Computed values

PBE+D3(BJ) gives BiSbSe3 (space group #160) (-1% uniaxial strain along [11-20]) an E(ε) − E(0) of 0.557 meV per atom and a uniaxial stress σ (positive in tension) of -0.647 GPa.

r2SCAN meta-GGA predicts that MgHg4S5 (space group I-4) (+3% uniaxial strain along [110], other dimensions held) has an E(ε) − E(0) of 5.463 meV per atom and a uniaxial stress σ (positive in tension) of 2.347 GPa.

MACE-MPA-0 (machine-learned potential) predicts that InAlO3 (space group R3m) has an average volume per atom of 11.0 A^3/atom.

rev-vdW-DF2 predicts that ordered MoSe0.5Te1.5 (space group #44) (+1% biaxial strain in the (010) plane) has a maximum first-shell bond length around tellurium of 2.750 Å and an out-of-plane strain normal to (010) of -0.547 %.

DFT (PBE) gives Ir2PtNiAl4 (space group Pm) (on the lattice of Ir2PtNiSi4) a mean distance to the closest neighbouring atom of 2.433 Å and an average Al-site bond length (8 nearest neighbors) of 2.551 Å.

r2SCAN meta-GGA gives the Mo-Co compound MoCo2 (space group #194) (remark: doubtful: it includes the strain energy of another functional's geometry) a ΔHf of 0.19 eV/atom.

revPBE gives L10 NiPt a density of states within about 0.2 eV of the Fermi energy of 1.476 states/eV per atom, an average Fermi velocity of 3.299 10⁵ m/s, an electron spin polarization in an energy window around EF of -43.34 % and a maximum local spin moment of 0.680 Bohr magnetons. In experiments on Ni0.5Pt0.5 (alloy, Fm-3m), the ordered moment is 0.28 μB (for Ni, magnetic diffuse neutron scattering).

PET-MAD-S 1.6 (machine-learned potential) predicts that Pb3HfTi2O9 (space group Cmmm) (at 4 GPa) has an average volume per atom of 12.6 A^3/atom.

DFT (PBE) predicts that GaAlO3 (space group R3c) has a me* of 0.33 m₀.

r2SCAN meta-GGA predicts that the titanium niobium molybdenum nitride TiNb2MoN4 (space group #156) (-1% biaxial strain in the (11-20) plane) has a calculated energy gap of 0.00 eV.

DFT (PBEsol) gives Ba2Hf2P3I3 (space group #187) a ΔHf of -1.00 eV/atom.

PET-OMat-S (machine-learned potential) predicts that TaNb3As2P2 (space group #25) has a bulk modulus of 175 GPa.

DFT (PBEsol) gives Co2Pd (space group Immm) (+3% biaxial strain in the (001) plane, other dimensions held) a mean distance to the closest neighbouring atom of 2.536 Å, a shortest center-to-vertex distance in the Pd coordination polyhedron of 2.560 Å and a maximum first-shell bond length around palladium of 2.667 Å.

PET-MAD-S 1.6 (machine-learned potential) predicts that the barium strontium tungsten oxide Ba2SrWO6 (space group #148) has an average volume per atom of 15.8 A^3/atom.

revPBE gives the yttrium indium nitride YIn2N3 (space group #164) an average volume per atom of 14.0 A^3/atom.

DFT-LDA predicts that cristobalite SiO2 (space group #92) has a ΔHf of -3.14 eV/atom. As measured, it has a formation enthalpy of -904.55 kJ/mol (low cristobalite (α), 298 K).

DFT (PBEsol) gives TaNbAsP (space group #25) (+1.6% uniaxial strain along [010]) a lattice parameter a of 3.335 Å, a unit cell dimension b of 3.451 Å, a length of lattice vector c of 11.39 Å, a mass density of 9.624 g/cm^3, a mean distance to the closest neighbouring atom of 2.542 Å and a shortest center-to-vertex distance in the P coordination polyhedron of 2.509 Å.

PET-OMat-S (machine-learned potential) gives the lithium fluoride Li2F (space group #164) (remark: without LO-TO splitting) a highest Γ-point phonon frequency of 493 cm⁻¹.

PET-OMat-S (machine-learned potential) gives the Pd-Cu compound Pd7Cu3 (space group #5) (remark: without LO-TO splitting) a highest Γ-point phonon frequency of 225 cm⁻¹.

GLLB-SC predicts that Ge8SSe7 (space group Cm) (-1.5% uniaxial strain along [010]) has a me* of 0.26 m₀.

DFT (PBE) predicts that wurtzite AlP has a Voigt–Reuss–Hill shear modulus of 45.53 GPa, a Young's modulus (Voigt–Reuss–Hill average) of 115.4 GPa, a stiffness matrix element C11 of 149.7 GPa, a stiffness matrix element C12 of 56.25 GPa and a stiffness matrix element C13 of 40.84 GPa.

rev-vdW-DF2 gives the V-Al compound V2Al5 (space group #127) (+0.5% biaxial strain in the (001) plane) a calculated energy gap of 0.00 eV.

PBE+D2 gives paraelectric LiNbO3 (remark: doubtful) a me* of 0.59 m₀.

SevenNet-0 (machine-learned potential) gives the barium tin titanium oxide Ba2SnTiO6 (space group #123) a ΔHf of -2.68 eV/atom.